Simulation summary

Within MACE-MPA-0 (machine-learned potential), Be2C (Fm-3m) is found to have a volume of 6.5 Å³ per atom. When Be2C (Fm-3m) is measured, the volume is 6.77 Å³/atom (diffraction).